DFT results

wurtzite ZnSe (P63mc), -0.5% uniaxial deformation along [0001] / GGA-PBE / volume: 23.4 Å³ per atom; vs lab value: unstrained ZnSe (P63mc): volume 22.39 Å³/atom (diffraction)